Computed values

fluorite zirconia by DFT-LDA => formation energy -3.79 eV per atom [lab value: ZrO2 (phase not stated): formation enthalpy = -1098 kJ/mol, or -3.793 eV/atom (298.15 K)]
Nb4AlC3 MAX phase by B3LYP => bulk modulus 218 GPa
orthorhombic perovskite scandium aluminate by HSEsol => bulk modulus 239 GPa [lab value: bulk modulus = 218 GPa (orthorhombic perovskite, 298 K)]
K4Ge(P2S6)2 (space group C2/c), geometry: r2SCAN-rVV10 by r2SCANh => computed band gap 3.09 eV [lab value: K4Ge(P2S6)2 (monoclinic): band gap = 3.0 eV (single crystal)]
tetragonal cerium dicarbide by r2SCAN+D3 (remark: in its own antiferromagnetic order) => net magnetic moment 0.00 μB per atom
rock-salt zirconium nitride by revTPSS => isotropic shear modulus 155 GPa, isotropic Young's modulus 388 GPa, isotropic Poisson's ratio 0.253, elastic constant C11 573 GPa, elastic constant C12 106 GPa, elastic constant C13 106 GPa [lab value: shear modulus = 160 GPa, Young's modulus = 510 GPa (fcc), Poisson's ratio = 0.26, C11 = 471 GPa (rock salt), C12 = 88 GPa (295 K, neutron scattering)]
cochromite (cobalt chromite), geometry optimized at the r²SCAN+U level by RPA (remark: from ferromagnetic hcp Co, antiferromagnetic bcc Cr and O₂ molecules) => formation energy -2.03 eV per atom [lab value: formation enthalpy = -1430 kJ/mol (298 K, thermochemical tables)]
orthorhombic perovskite lanthanum gallate by rev-vdW-DF2 => lattice constant a 5.535 Å, lattice constant b 7.827 Å, lattice constant c 5.538 Å [lab value: a = 3.875 Å (perovskite, on the paper's own axes)]
silver tungstate (space group Pnn2) by r2SCAN meta-GGA => formation energy -1.41 eV per atom [lab value: Ag2WO4 (phase not stated): formation enthalpy = -965.71 kJ/mol]
rhodium(III) oxide (space group R-3c) by HSE06 hybrid DFT => computed band gap 2.55 eV [lab value: band gap = 1.4 eV (I)]
SrAuSi3 (space group I4mm) by GGA-PBEsol => longitudinal speed of sound 4.85 km/s, transverse speed of sound 2.63 km/s, Debye temperature 326 K [lab value: Debye temperature = 410 K (polycrystal, calorimetric, low-temperature specific heat)]
RbPSe6 (space group Pca21), on the r2SCAN+rVV10 structure by G0W0@PBE => computed band gap 2.77 eV
strontium magnesium fluoride (space group P2_1) by GGA-PBEsol => volume 13.2 Å³ per atom [lab value: volume = 13.31 Å³/atom (298 K, diffraction)]
CsHoZnTe3 (space group Cmcm) by B3LYP (remark: 4f levels left out) => computed least direct gap 2.59 eV [lab value: band gap = 2.12 eV (orthorhombic, approximate)]
Fe2CoGa (space group F-43m) by r2SCAN meta-GGA => spin moment of Co 1.55 μB
FeGe2 (space group I4/mcm) by RPBE => lattice constant a 5.969 Å, lattice constant c 4.982 Å [lab value: a = 5.9, c = 4.94 Å (tetragonal)]